{"compound": "tetragonal ScHfTaO6", "space_group": "P42nm", "system": "uniaxial [100] strain of +1.5%", "method": "HSE06", "calculated smallest direct gap [eV]": 5.153}
{"compound": "NaLuPoTe", "space_group": "R-3m", "method": "PET-MAD-S 1.6+D3(BJ) (machine-learned potential)", "atomic volume [A^3/atom]": 30.3}
{"compound": "SrHSBr", "space_group": "P63mc", "method": "HSE06", "E_f [eV/atom]": -1.54}
{"compound": "cubic LiPbIrH6", "space_group": "F-43m", "method": "SevenNet-0 (machine-learned potential)", "remark": "without LO-TO splitting", "ω_max(Γ) [cm⁻¹]": 2041}
{"compound": "NbV3Au4", "space_group": "I4/mmm", "method": "r²SCAN", "DOS near EF (about ±0.4 eV) [states/eV per atom]": 0.666, "spin polarization near the Fermi level [%]": -2.56, "maximum phonon frequency at Γ (simulation cell) [cm⁻¹]": 227.6, "max. atomic spin moment ms [μB]": 2.042}
{"compound": "In3Ga4SbAs6", "space_group": "Cm", "method": "PBEsol", "atomic volume [A^3/atom]": 25.7}
{"compound": "Ba2MgAl7", "space_group": "P-4m2", "system": "on the lattice of Ba2ZnAl7", "method": "revTPSS", "remark": "doubtful", "DOS near EF (about ±0.2 eV) [states/eV per atom]": 0.271}
{"compound": "Sr2Zn2OSe2F2", "space_group": "I4/mmm", "method": "sX-LDA", "calculated electronic band gap [eV]": 3.24}
{"compound": "alpha-magnesium hydride", "expt.": "formation enthalpy -75.3 kJ/mol (rutile)", "method": "SCAN", "remark": "doubtful: it includes the strain energy of another functional's geometry", "E_f [eV/atom]": -0.28}
{"compound": "Sc4La3BiO12", "space_group": "P1", "system": "-2% biaxial strain in the (001) plane", "method": "PBEsol", "calculated electronic band gap [eV]": 3.27}
{"compound": "triclinic CsYIn2I4Br2", "space_group": "P1", "system": "uniaxial [001] strain of -1%", "method": "r²SCAN", "remark": "doubtful: this method may have relaxed the cell to another structure than the given one", "average high-frequency dielectric constant": 3.854}
{"compound": "cubic Cs2AgAlCl6", "space_group": "Fm-3m", "system": "lattice parameters set to Cs2KAlCl6 values", "method": "HSE06", "calculated smallest direct gap [eV]": 3.705}
{"compound": "tetragonal Sc3Ti3Ru2Al4", "space_group": "I4/mmm", "system": "+4.5% [100]/[001] shear strain", "method": "r²SCAN", "lowest q = 0 optical phonon frequency ν_opt (minus sign if imaginary) [cm⁻¹]": 125.2}
{"compound": "hexagonal Sc2SbBi", "space_group": "P63/mmc", "system": "under biaxial strain of +0.5% in the (0001) plane", "method": "r²SCAN", "out-of-plane strain ε⊥ for the (0001) orientation [%]": -0.419}
{"compound": "wurtzite indium(III) antimonide", "expt.": "InSb (P63mc): a = 4.571, c = 7.522 Å (nanostructure, X-ray diffraction); InSb (zincblende, F-43m): density 5.74 g/cm³ (solid at the melting point)", "method": "r²SCAN", "a [angstrom]": 4.624, "length of lattice vector c [angstrom]": 7.610, "mass density [g/cm3]": 5.574, "mean NN distance [angstrom]": 2.837, "distance from indium to the closest atom in its first coordination shell [angstrom]": 2.837, "distance from indium to the furthest atom in its first coordination sphere [angstrom]": 2.847}
{"compound": "tetragonal Li2GeN2", "space_group": "I4/mmm", "method": "LDA", "E_f [eV/atom]": -0.30}
{"compound": "orthorhombic ordered Rb0.5K0.5BrF", "space_group": "Cmcm", "method": "optB88-vdW", "electron effective mass m* [m_0]": 1.15}
{"compound": "tetragonal NaBa4AuC2O10", "space_group": "I-42m", "system": "under 12 GPa pressure", "method": "r²SCAN+rVV10", "atomic volume [A^3/atom]": 13.2}
{"compound": "rhombohedral K2NaYI6", "space_group": "R3", "method": "MVS", "calculated electronic band gap [eV]": 4.20}
{"compound": "monoclinic Li5VO5", "space_group": "C2/m", "system": "lattice parameters set to Li5NbO5 values", "method": "r²SCAN", "calculated smallest direct gap [eV]": 1.921}
{"compound": "rhombohedral Y2Au3Zn", "space_group": "R-3m", "method": "HSE06", "DOS near EF (about ±0.2 eV) [states/eV per atom]": 0.511}
{"compound": "monoclinic TlScCl2F4", "space_group": "C2/m", "method": "PET-MAD-S 1.6 (machine-learned potential)", "G_VRH [GPa]": 18.84, "Hill-averaged Young's modulus [GPa]": 45.63, "polycrystalline Poisson's ratio ν (Hill average)": 0.211, "longitudinal sound velocity vl (polycrystalline) [km s⁻¹]": 3.343, "polycrystalline shear wave velocity [km s⁻¹]": 2.023, "Debye temperature (elastic) [K]": 254.7}
{"compound": "SrMgSbH", "space_group": "P3m1", "method": "HSE06", "E_f [eV/atom]": -0.76}
{"compound": "cubic ZrSeTe", "space_group": "F-43m", "method": "r²SCAN", "remark": "doubtful: two programs disagree under PBEsol", "atomic volume [A^3/atom]": 29.9}
{"compound": "hexagonal CsEuS2", "space_group": "P63/mmc", "method": "HISS", "remark": "doubtful", "calculated electronic band gap [eV]": 2.15}
{"compound": "triclinic ordered AgGaSe0.5S0.5Te", "space_group": "P1", "method": "MS-PBEl", "electron effective mass m* [m_0]": 0.08}
{"compound": "monoclinic Zn6S5O", "space_group": "Pm", "method": "MACE-MPA-0 (machine-learned potential)", "bulk modulus [GPa]": 71}
{"compound": "monoclinic Mg2LiInSe4", "space_group": "Cm", "method": "MACE-MPA-0 (machine-learned potential)", "E_f [eV/atom]": -1.06}
{"compound": "hexagonal AuIn", "space_group": "P63/mmc", "method": "WC", "DOS near EF (about ±0.2 eV) [states/eV per atom]": 0.410, "⟨vF⟩ [10⁵ m/s]": 10.31}
{"compound": "BaAuCdGe2", "space_group": "I-4m2", "method": "SCAN+rVV10", "E_f [eV/atom]": -0.56}
{"compound": "tetragonal ordered Zn0.25Cd0.75Te", "space_group": "I-42m", "method": "PBEsol", "atomic volume [A^3/atom]": 32.5}
{"compound": "orthorhombic WMoIrCo", "space_group": "Pmmm", "system": "under biaxial strain of +2.4% in the (001) plane", "method": "r²SCAN", "DOS near EF (about ±0.2 eV) [states/eV per atom]": 0.506, "⟨vF⟩ [10⁵ m/s]": 6.097, "energy relative to the unstrained structure [meV atom⁻¹]": 26.36, "average in-plane stress (tensile positive) [GPa]": 12.17}